Compound	Symmetry	experiment	Theory	Average volume per atom [Å3/atom]
Au₂Nb	P6/mmm, no. 191	volume 16.89 Å³/atom (diffraction)	r²SCAN	17.2
W₂Co₂Cu₃O₁₁	P-1, no. 2	-	r²SCAN+U	12.7
In₂ZnS₄	Cm, no. 8	In2ZnS4 (R3m): volume 22.90 Å³/atom (diffraction)	GGA-PBE	23.6
Cs₂S₂O₆	P6₃mc, no. 186	volume 20.19 Å³/atom (diffraction)	r²SCAN+rVV10	19.2